Within DFT (LDA), BaCl2 (space group P-3m1) is found to have an arithmetic mean of the Voigt and Reuss shear moduli of 5.79 GPa, a Young's modulus (Voigt–Reuss–Hill average) of 15.66 GPa, a total-energy difference E − E_P6̄2m of 177.3 meV/atom and a ν_H of 0.353. niobium cadmium aluminum carbide (Nb₄CdAlC₂) (space group P6̄m2, No. 187) was studied in MACE-MPA-0 (machine-learned potential), where its arithmetic mean of the Voigt and Reuss shear moduli equals 71.69 GPa, its Young's modulus (Voigt–Reuss–Hill average) equals 183.8 GPa, its elastic stiffness c11 equals 242.3 GPa, its elastic stiffness c12 equals 102.7 GPa, its elastic stiffness c13 equals 85.98 GPa and its elastic stiffness c33 equals 230.4 GPa. GeSiVZr (space group Pm, No. 6) was studied in PET-MAD-S 1.6 (machine-learned potential), where its arithmetic mean of the Voigt and Reuss shear moduli equals 77.98 GPa and its Young's modulus (Voigt–Reuss–Hill average) equals 197.0 GPa. ordered GaAs₀.₅Sb₀.₅ (space group P4̄m2, No. 115) (on the lattice of In2AsSb) was studied in vdW-DF-cx (remark: doubtful), where its arithmetic mean of the Voigt and Reuss shear moduli equals 23.26 GPa, its Young's modulus (Voigt–Reuss–Hill average) equals 48.77 GPa, its elastic stiffness c11 equals 52.19 GPa, its elastic stiffness c12 equals -2.39 GPa, its elastic stiffness c13 equals 4.38 GPa and its elastic stiffness c33 equals 44.77 GPa. NiAs-type beryllium selenide was studied in PBEsol+D3, where its arithmetic mean of the Voigt and Reuss shear moduli equals 33.33 GPa, its Young's modulus (Voigt–Reuss–Hill average) equals 89.66 GPa, its E − E_ZB equals 421.0 meV/atom and its ν_H equals 0.345. the Mn-Fe compound Mn₃Fe₅ (space group Cmm2, No. 35) was studied in MEAM (force field), where its arithmetic mean of the Voigt and Reuss shear moduli equals 69.56 GPa, its Young's modulus (Voigt–Reuss–Hill average) equals 182.2 GPa, its ν_H equals 0.309, its polycrystalline longitudinal sound velocity equals 5.718 km/s, its polycrystalline transverse sound velocity equals 3.003 km/s and its θ_D from the mean sound velocity equals 437.4 K. Within PET-MAD-S 1.6 (machine-learned potential), SnSiC2 (space group P3m1) is found to have an arithmetic mean of the Voigt and Reuss shear moduli of 119.3 GPa, a Young's modulus (Voigt–Reuss–Hill average) of 290.9 GPa, an elastic stiffness c11 of 341.9 GPa, an elastic stiffness c12 of 101.8 GPa, an elastic stiffness c13 of 61.44 GPa and an elastic stiffness c33 of 424.1 GPa. PbSe (lead selenide) (space group Fm3̄m, No. 225) (on the lattice of BaSe) was studied in DFT (PBEsol), where its arithmetic mean of the Voigt and Reuss shear moduli equals 17.97 GPa, its Young's modulus (Voigt–Reuss–Hill average) equals 40.13 GPa, its elastic stiffness c11 equals 42.16 GPa, its elastic stiffness c12 equals 5.09 GPa and its elastic stiffness c44 equals 17.60 GPa. When unstrained PbSe (clausthalite, Fm-3m) is measured, the shear modulus is 25.9 GPa. When unstrained PbSe (rock salt, Fm-3m) is measured, the Young's modulus is 65.2 GPa (ultrasonic sound velocity). Within SCC-DFTB (tight binding), hexagonal diamond silicon is found to have an arithmetic mean of the Voigt and Reuss shear moduli of 61.86 GPa, a Young's modulus (Voigt–Reuss–Hill average) of 153.3 GPa, a total-energy difference E − E_Cmcm of -119.1 meV/atom, a ν_H of 0.239 and an empirical Vickers hardness estimate of 9.341 GPa. In experiments on Si (Fd-3m), the shear modulus is 66.2 GPa, the Young's modulus is 169 GPa (along cantilever length) and the Poisson's ratio is 0.22 (298 K). In experiments on Si (amorphous), the Knoop hardness is 1183 kgf/mm². Within DFT (LDA), 2H-tin disulfide (space group P3̄m1, No. 164) is found to have an arithmetic mean of the Voigt and Reuss shear moduli of 26.27 GPa, a Young's modulus (Voigt–Reuss–Hill average) of 65.33 GPa, a total-energy difference E − E_Fd3̄m of -9.91 meV/atom and a ν_H of 0.243. Within SevenNet-0 (machine-learned potential), ordered CdSe₀.₅Te₀.₅ (space group P3m1, No. 156) is found to have an arithmetic mean of the Voigt and Reuss shear moduli of 9.21 GPa, a Young's modulus (Voigt–Reuss–Hill average) of 25.47 GPa and a total-energy difference E − E_R3m of 0.11 meV/atom. SrCd2F6 (space group P-3m1) (on the lattice of SrCa2F6) was studied in SevenNet-l3i5 (machine-learned potential), where its arithmetic mean of the Voigt and Reuss shear moduli equals 25.81 GPa, its Young's modulus (Voigt–Reuss–Hill average) equals 70.06 GPa, its elastic stiffness c11 equals 111.4 GPa, its elastic stiffness c12 equals 63.92 GPa, its elastic stiffness c13 equals 67.89 GPa and its elastic stiffness c33 equals 114.0 GPa. Within MACE-MPA-0 (machine-learned potential), the Co-Ag compound CoAg (space group P6̄m2, No. 187) is found to have an arithmetic mean of the Voigt and Reuss shear moduli of 47.20 GPa, a Young's modulus (Voigt–Reuss–Hill average) of 126.8 GPa, an elastic stiffness c11 of 240.3 GPa, an elastic stiffness c12 of 145.4 GPa, an elastic stiffness c13 of 67.62 GPa and an elastic stiffness c33 of 197.4 GPa. Within AM05, GaBP2 (space group P-4m2) is found to have an arithmetic mean of the Voigt and Reuss shear moduli of 84.36 GPa, a Young's modulus (Voigt–Reuss–Hill average) of 203.5 GPa, an elastic stiffness c11 of 233.6 GPa, an elastic stiffness c12 of 32.85 GPa and an elastic stiffness c13 of 70.39 GPa. ordered Ga₀.₅Al₀.₅Bi (space group P4̄m2, No. 115) was studied in DFT (PBEsol) (remark: doubtful), where its arithmetic mean of the Voigt and Reuss shear moduli equals 19.20 GPa, its Young's modulus (Voigt–Reuss–Hill average) equals 50.11 GPa, its elastic stiffness c11 equals 69.89 GPa, its elastic stiffness c12 equals 25.39 GPa, its elastic stiffness c13 equals 33.37 GPa and its elastic stiffness c33 equals 61.34 GPa. bismuth ruthenium iron oxide (Bi₂RuFeO₆) (space group R3, No. 146) was studied in SevenNet-0 (machine-learned potential), where its arithmetic mean of the Voigt and Reuss shear moduli equals 27.07 GPa, its Young's modulus (Voigt–Reuss–Hill average) equals 73.41 GPa, its elastic stiffness c11 equals 142.7 GPa, its elastic stiffness c12 equals 97.43 GPa, its elastic stiffness c13 equals 57.83 GPa and its elastic stiffness c33 equals 92.65 GPa. zinc-blende GaP (space group F-43m) was studied in PBE+D3(BJ), where its arithmetic mean of the Voigt and Reuss shear moduli equals 53.13 GPa, its Young's modulus (Voigt–Reuss–Hill average) equals 131.2 GPa, its elastic stiffness c11 equals 131.7 GPa, its elastic stiffness c12 equals 57.97 GPa and its elastic stiffness c44 equals 67.90 GPa. Measurements on it find a shear modulus of 55.3 GPa (isotropic average of measured elastic constants), a Young's modulus of 140 GPa, a C11 of 141.2 GPa (zincblende, single crystal, 300 K, n-type, 1-8e16 cm-3), a C12 of 62 GPa (zincblende, 300 K) and a C44 of 70 GPa. Within PET-MAD-S 1.6 (machine-learned potential), cesium tungsten sulfide (CsW₂S₆) (space group Fd3̄m, No. 227) is found to have an arithmetic mean of the Voigt and Reuss shear moduli of 43.15 GPa, a Young's modulus (Voigt–Reuss–Hill average) of 108.9 GPa, an elastic stiffness c11 of 126.3 GPa, an elastic stiffness c12 of 51.47 GPa and an elastic stiffness c44 of 47.46 GPa. AlN (space group Fm-3m) was studied in DFT (LDA), where its arithmetic mean of the Voigt and Reuss shear moduli equals 242.8 GPa, its Young's modulus (Voigt–Reuss–Hill average) equals 559.1 GPa, its elastic stiffness c11 equals 466.8 GPa, its elastic stiffness c12 equals 167.8 GPa and its elastic stiffness c44 equals 336.0 GPa. In the lab, AlN (P63mc) shows a shear modulus of 137 GPa (ceramic, 298 K). In the lab, AlN (hexagonal, P63mc) shows a Young's modulus of 308 GPa (ceramic). Within DFT (PBEsol), CuAu-ordered AgInSe2 (space group P-4m2) is found to have an arithmetic mean of the Voigt and Reuss shear moduli of 14.31 GPa, a Young's modulus (Voigt–Reuss–Hill average) of 39.48 GPa, an elastic stiffness c11 of 78.69 GPa, an elastic stiffness c12 of 35.37 GPa, an elastic stiffness c13 of 48.85 GPa and an elastic stiffness c33 of 67.66 GPa. Ge₄Si₃Ta (space group P4̄m2, No. 115) was studied in MACE-MPA-0 (machine-learned potential), where its arithmetic mean of the Voigt and Reuss shear moduli equals 23.99 GPa, its Young's modulus (Voigt–Reuss–Hill average) equals 64.28 GPa, its elastic stiffness c11 equals 97.91 GPa, its elastic stiffness c12 equals 34.60 GPa, its elastic stiffness c13 equals 60.24 GPa and its elastic stiffness c33 equals 107.5 GPa. SiGe (space group P63/mmc) was studied in MACE-MPA-0 (machine-learned potential), where its arithmetic mean of the Voigt and Reuss shear moduli equals 21.51 GPa, its Young's modulus (Voigt–Reuss–Hill average) equals 59.00 GPa, its total-energy difference E − E_Imm2 equals 337.5 meV/atom, its ν_H equals 0.371, its polycrystalline longitudinal sound velocity equals 4.809 km/s and its polycrystalline transverse sound velocity equals 2.174 km/s. manganese zirconium titanium oxide (Mn₂ZrTiO₆) (space group R3, No. 146) was studied in rigid-ion Morse (force field) (remark: not the ground state), where its arithmetic mean of the Voigt and Reuss shear moduli equals 66.47 GPa, its Young's modulus (Voigt–Reuss–Hill average) equals 172.0 GPa, its elastic stiffness c11 equals 280.0 GPa, its elastic stiffness c12 equals 116.3 GPa, its elastic stiffness c13 equals 75.80 GPa and its elastic stiffness c33 equals 192.1 GPa. AlAu₃GeLa (space group P2/m, No. 10) was studied in PET-OMat-S (machine-learned potential), where its arithmetic mean of the Voigt and Reuss shear moduli equals 30.10 GPa, its Young's modulus (Voigt–Reuss–Hill average) equals 81.12 GPa, its ν_H equals 0.347, its polycrystalline longitudinal sound velocity equals 3.402 km/s, its polycrystalline transverse sound velocity equals 1.645 km/s and its θ_D from the mean sound velocity equals 200.7 K.